compound, space group, case, observed, theory, calculated E_g^dir [eV]
zinc-blende GaAs, F-43m, -, "band gap 1.42 eV (sphalerite, 298 K)", HSE06+D3(BJ), 1.034
chalcopyrite As₂MgSi, I-42d, -, band gap 1.83 eV, PBEsol, 1.058
Cd₂Mg₂SeTe₃, C2, (001) in-plane biaxial strain of -1.5%, -, HSE06@PBE, 2.194
cubic BiLi₃, -, -, -, PBE+D3(BJ), 1.401